Calculated properties

## PbCdSnSe₃ [C2, No. 5]
DFT-PBEsol results
remark: doubtful: it relaxed to a cell whose proportions differ from the given one's by over 8%
average volume per atom: 25.7 A^3/atom

## Y₆Zn₃Si₂Ge [C2/m, No. 12]
PET-OMat-S (machine-learned potential) results
average volume per atom: 22.2 A^3/atom

## CsHgBrI₂ [P2₁/m, No. 11]
PET-OMAD-S (machine-learned potential) results
average volume per atom: 44.1 A^3/atom

## SnSi₃ [Cm, No. 8]
DFT-PBEsol results
average volume per atom: 25.2 A^3/atom

## NiPdPt₂Sn₂ [Pm, No. 6]
DFT-PBEsol results
average volume per atom: 16.4 A^3/atom

## Hf₂PtNiGe₂ [Cm, No. 8]
DFT (r2SCAN) results
average volume per atom: 17.8 A^3/atom

## RbHgBiBr₆ [P312, No. 149]
DFT-PBEsol results
average volume per atom: 38.3 A^3/atom

## scheelite-type LuVO₄
PET-MAD-S 1.6 (machine-learned potential) results
average volume per atom: 11.3 A^3/atom
experimental value: LuVO4 (I41/amd): volume 12.80 Å³/atom (298 K, diffraction)